DFT results

DFT (r2SCAN) run on orthorhombic H₄NaRb₃ [Pmmm], ordered variant in Pmm2 finished: volume = 23.8 Å³ per atom
PBE0 run on trigonal InScSe₃ [P3m1] finished: computed band gap = 2.46 eV
DFT (r2SCAN) run on monoclinic GeSi₁₃ [Cm] (remark: doubtful: it includes the strain energy of another functional's geometry) finished: formation energy = 0.00 eV per atom
DFT (PBE) run on rhombohedral Mg₄SSe₃ [R3m] finished: computed smallest direct gap = 2.572 eV
optB88-vdW run on rhombohedral AlCu₂Ir [R3m] finished: density of states within about 0.2 eV of the Fermi level = 0.456 states/eV per atom
DFT (LDA) run on cubic InI (indium monoiodide) [Pm3̄m] (remark: doubtful: the gap is so narrow that the bands may be crossed or inverted) finished: computed smallest direct gap = 0.702 eV
MACE-MPA-0 (machine-learned potential) run on tetragonal AlN₆Sc₄Y [P4mm], (001) plane strained biaxially by +1% finished: energy relative to the unstrained cell = 2.397 meV/atom, mean in-plane stress, positive in tension = 3.251 GPa
DFT (PBEsol) run on orthorhombic Ba₃HfO₉Zr₂ [Cmmm] finished: density = 6.956 g/cm³, mean distance to the nearest neighbour = 2.257 Å, lattice constant a = 5.910 Å, lattice constant b = 17.73 Å, lattice constant c = 4.178 Å, mean distance from the Zr site to its 6 nearest neighbours = 2.094 Å
DFT (PBEsol) run on titanium(IV) oxide (anatase), (001) plane strained biaxially by +1.2% finished: computed band gap = 1.98 eV [observed: unstrained TiO2 (anatase, I41/amd): band gap 3.2 eV (bulk)]
DFT (PBE) run on tetragonal Hg₂SSe [P4̄m2], (001) plane strained biaxially by -0.5% (remark: without LO-TO splitting) finished: highest zone-center phonon frequency = 211 cm⁻¹
HSEsol run on rhombohedral InSbSe₃ [R3m] finished: computed smallest direct gap = 0.883 eV [observed: InSbSe3 (Pnma): band gap 0.92 eV (optical measurement)]
DFT (PBEsol) run on L12 AuCu3 [Pm-3m], +0.8% biaxial strain in the (001) plane finished: volume = 13.0 Å³ per atom [observed: unstrained AuCu3 (Pm-3m): volume 13.08 Å³/atom (diffraction)]
GLLB-SC run on monoclinic Al₂GaN₂P [P2₁], +1% strain applied along the [100] axis finished: computed band gap = 4.17 eV
PBE0 run on tetragonal HfO₆Pb₂Sn [P4mm] finished: computed band gap = 4.22 eV
DFT (r2SCAN) run on tetragonal BrCl₂CsGe [P4/mmm], lattice parameters set to CsSnBrCl₂ values finished: computed band gap = 1.29 eV
DFT (PBE) run on orthorhombic Fe₁₀Si₂Y [Immm] finished: volume = 12.6 Å³ per atom
MACE-MPA-0 (machine-learned potential) run on cubic Na₂NbO₆Ta [Fm3̄m] finished: volume = 12.8 Å³ per atom
DFT (PBE) run on InAl4P5 [R3m], -1% uniaxial strain along [0001] finished: static dielectric constant = 11.0
DFT (PBE) run on CoN [F-43m], -3.6% uniaxial strain along [111], other dimensions held finished: mean distance to the nearest neighbour = 1.801 Å, shortest distance from Co to its first shell of neighbours = 1.801 Å, longest distance from Co to its first shell of neighbours = 1.823 Å
DFT (PBEsol) run on trigonal S₇TeZn₈ [P3m1], +1.2% strain applied along the [112̄0] axis finished: energy relative to the unstrained cell = 0.729 meV/atom, uniaxial stress, positive in tension = 1.060 GPa
PET-OMat-S (machine-learned potential) run on Ga2AlAs3 [Imm2], +1.6% uniaxial strain along [010] (remark: without LO-TO splitting) finished: highest zone-center phonon frequency = 341 cm⁻¹
PET-OMat-S (machine-learned potential) run on tetragonal O₆PbSrTi₂ [P4mm], +1.5% strain applied along the [110] axis finished: energy relative to the unstrained cell = 1.599 meV/atom, uniaxial stress, positive in tension = 2.897 GPa
DFT (PBEsol) run on monoclinic InN₄Sc₃ [C2/m] (remark: without LO-TO splitting) finished: highest zone-center phonon frequency = 612 cm⁻¹
PET-OMat-S+D3(BJ) (machine-learned potential) run on orthorhombic Cd₂Hg₂SSeTe₂ [Pmm2] finished: volume = 31.0 Å³ per atom
DFT (PBE) run on cubic FeMnO₆Sr₂ [Fm3̄m] finished: formation energy = -2.06 eV per atom
DFT (r2SCAN) run on cubic Co₂FeGa [Fm3̄m] finished: bulk modulus = 201 GPa
MACE-MPA-0 (machine-learned potential) run on Y2TaAsO8 [Cm] finished: lowest optical phonon at the zone centre (negative if imaginary) = 91.71 cm⁻¹
GLLB-SC run on tetragonal CaCl₄Sn [P4/nmm], under 4 GPa pressure finished: computed band gap = 4.71 eV
DFT (PBEsol) run on cubic Fe (elemental iron) [Fm3̄m], +1.6% biaxial (001) strain at constant perpendicular cell length (remark: doubtful) finished: density of states within about 0.2 eV of the Fermi level = 1.708 states/eV per atom, mean Fermi velocity = 3.595 10⁵ m/s, energy relative to the unstrained cell = 10.56 meV/atom, mean in-plane stress, positive in tension = 10.55 GPa
GW (G₀W₀@PBE) run on B1 yttrium(III) nitride finished: computed band gap = 0.64 eV [observed: band gap 1.5 eV]
HSE06@PBE run on trigonal GaInP₂ [P3m1], under 6 GPa pressure finished: computed smallest direct gap = 1.586 eV [observed: Ga0.5In0.5P (alloy, F-43m) at ambient pressure: band gap 1.92 eV (298 K, totally disordered alloy, near 1:1 Ga:In)]
DFT (PBEsol) run on antiperovskite CGaMn₃ [Pm3̄m], ferromagnetic order finished: formation energy = -0.15 eV per atom